DFT results

LDA gives TiSnS4 (I-4) (+3% uniaxial strain along [001], other dimensions held) a strain-induced change in total energy of 3.041 meV atom⁻¹ and a uniaxial stress (tension positive) of 1.365 GPa.
rev-vdW-DF2 gives 1T-titanium diselenide an average DOS within approximately ±0.2 eV of the Fermi level of 0.313 states/eV per atom, an average Fermi velocity of 3.843 10⁵ m/s, an isotropic shear modulus μ (Hill approximation) of 27.38 GPa, a Young's modulus (Voigt–Reuss–Hill average) of 66.78 GPa, an elastic constant C11 of 112.7 GPa and an elastic constant C12 of 25.44 GPa. As measured, TiSe2 (P-3m1) has a C11 of 120 GPa and a C12 of 42 GPa (trigonal, single crystal, inelastic neutron scattering).
r²SCAN predicts that KNa5NiO4 (#9) has a total magnetic moment per atom of 0.2 μB/atom.
PBEsol0 predicts that Sc2AlN3 (#164) has a calculated energy band gap of 2.0 eV.
GW (G₀W₀@PBE) predicts that HfO2 (P42/nmc) has a calculated energy band gap of 6.1 eV. As measured, HfO2 (phase not stated) has a band gap of 5.8 eV.
PBE gives Zn4SeTe3 (#156) a Debye temperature from elastic constants of 224.7 K.
PBEsol predicts that Cs2LiAlI6 (#123) has an atomic volume of 38 Å3/atom.
GW (G₀W₀@LDA) predicts that MgCd2Te3 (P3m1) (+2% biaxial strain in the (0001) plane) has a calculated energy band gap of 1.6 eV.
PBEsol gives Rb2PbGeO4 (#5) (remark: doubtful) an electron effective mass of 1.79 m_0.
r²SCAN predicts that YZnTlC2 (#115) (on the lattice of ScZnTlC2) (remark: doubtful) has an average DOS within approximately ±0.2 eV of the Fermi level of 0.217 states/eV per atom.
PET-OMat-S (machine-learned potential) gives Y2ScInN4 (R-3m) an atomic volume of 13 Å3/atom.
PBEsol predicts that K2AgGaF6 (#225) has an atomic volume of 16 Å3/atom.
SCAN gives KLaZr2O6 (#25) (remark: doubtful) a hole conductivity effective mass (directional harmonic mean) of 2.083 m_0.
LDA gives K2InGaSe4 (I-42m) (on the lattice of Tl2InGaSe4) a calculated energy band gap of 1.9 eV.
PBE0 predicts that rhombohedral barium titanate (#160) (+1.5% biaxial strain in the (0001) plane) has a calculated E_g^dir of 5.052 eV. In experiments on unstrained BaTiO3 (P4mm), the smallest direct gap is 3.05 eV (298 K, optical absorption).
PBEsol gives PbHgS2 (#156) a hole conductivity effective mass (directional harmonic mean) of 0.636 m_0.